With DFT (PBEsol), we obtain for silica (P6222) (at p = 6 GPa) a mean atomic volume of 13 Å³ per atom. Experiment gives SiO2 (P6222) at ambient pressure a volume of 13.23 Å³/atom (diffraction). Calculations on Li4GeCO6 (C2) with DFT (PBEsol) yield a mean atomic volume of 10 Å³ per atom. With DFT (PBE), we obtain for Ti3C2Si (P63/mmc) (+0.8% biaxial strain in the (0001) plane) a mean atomic volume of 12 Å³ per atom. When unstrained Ti3C2Si (P63/mmc) is measured, the volume is 11.96 Å³/atom (diffraction). With BLYP, we obtain for Al1 In1 Mg1 O4 (Imma) (uniaxial [001] strain of -1%) a mean atomic volume of 12 Å³ per atom. With DFT (PBE), we obtain for Cr1 Pb1 (P63/mmc) (remark: not the ground state) a mean atomic volume of 24 Å³ per atom. Calculations on Al2 Ga2 In1 Sb5 (Imm2) with DFT (PBE) yield a mean atomic volume of 31 Å³ per atom. With DFT (PBE), we obtain for Sn1 Ta1 (P63/mmc) a mean atomic volume of 27 Å³ per atom. Calculations on alpha-tin (Fd-3m) with DFT (PBE) yield a mean atomic volume of 37 Å³ per atom. In the lab, Sn (Fd-3m) shows a volume of 34.19 Å³/atom (diffraction). With r²SCAN+rVV10, we obtain for Pb2 Pd1 (I4/mcm) (+1% (001) biaxial strain) a mean atomic volume of 23 Å³ per atom. Experimentally, unstrained Pb2 Pd1 (I4/mcm) has a volume of 22.95 Å³/atom (diffraction). Calculations on C2 Ca1 In2 (P2/m) with DFT (PBE) yield a mean atomic volume of 18 Å³ per atom. With DFT (PBE), we obtain for In1 Pd1 (Pm-3m) a mean atomic volume of 18 Å³ per atom. With PBE+D3(BJ), we obtain for Mn3 O8 V1 (R-3m) (uniaxial [11-20] strain of +0.75%) a mean atomic volume of 11 Å³ per atom. Calculations on zinc tetraphosphide (P21/c) with DFT-LDA yield a mean atomic volume of 17 Å³ per atom. Calculations on manganese aluminum (P4/mmm) with DFT (PBE) yield a mean atomic volume of 13 Å³ per atom. With vdW-DF2, we obtain for C (R-3m) a mean atomic volume of 9 Å³ per atom. In experiments on C (Fd-3m), the volume is 5.67 Å³/atom (diffraction). With PET-OMAD-S (machine-learned potential), we obtain for zinc-blende copper(I) bromide a mean atomic volume of 22 Å³ per atom. In experiments on it, the volume is 23.09 Å³/atom (diffraction). With SevenNet-0 (machine-learned potential), we obtain for Nb3 O8 Ta1 (Pmmm) a mean atomic volume of 12 Å³ per atom. With r2SCAN meta-GGA, we obtain for ZrTi3Si4 (P21/m) a mean atomic volume of 16 Å³ per atom. With WC, we obtain for Cd1 Hg1 S2 (P63mc) a mean atomic volume of 25 Å³ per atom. Calculations on Ba1 Ca1 Hf2 O6 (P4/mmm) with LAK yield a mean atomic volume of 14 Å³ per atom. With DFT (PBE), we obtain for ZrTi2MoN4 (R3m) (at 3 GPa) a mean atomic volume of 10 Å³ per atom. Calculations on S1 Ta1 Te1 (P-6m2) with optB86b-vdW yield a mean atomic volume of 22 Å³ per atom. With r2SCAN meta-GGA, we obtain for As5 In6 P1 (P3m1) (+1.2% (0001) biaxial strain) a mean atomic volume of 28 Å³ per atom. Calculations on CdMg2ZnTe4 (P-42m) (+2% uniaxial strain along [100]) with DFT (PBEsol) yield a mean atomic volume of 32 Å³ per atom. With MACE-MPA-0 (machine-learned potential), we obtain for molybdenum diphosphide (C2/m) a mean atomic volume of 15 Å³ per atom. Calculations on wurtzite silicon carbide (at p = 15 GPa) with GFN1-xTB (tight binding) yield a mean atomic volume of 11 Å³ per atom. As measured, SiC (P63mc) at ambient pressure has a volume of 10.34 Å³/atom (diffraction). Calculations on Bi1 Cu2 S4 Sb1 (P21/m) with PBE+D4 yield a mean atomic volume of 21 Å³ per atom. Calculations on Ge2SiC (P-4m2) with revPBE+D3(BJ) yield a mean atomic volume of 16 Å³ per atom. Calculations on Hf1 O5 W1 (Pmn21) with PET-OMAD-S (machine-learned potential) yield a mean atomic volume of 14 Å³ per atom. With PET-OMat-S (machine-learned potential), we obtain for CuNi2O4 (Fd-3m) a mean atomic volume of 10 Å³ per atom. With PET-MAD-S 1.6 (machine-learned potential), we obtain for PbSi4CGe4 (R3m) a mean atomic volume of 21 Å³ per atom. With DFT (PBE), we obtain for N2 V1 W1 (Pmm2) (+1.6% (001) biaxial strain) a mean atomic volume of 10 Å³ per atom.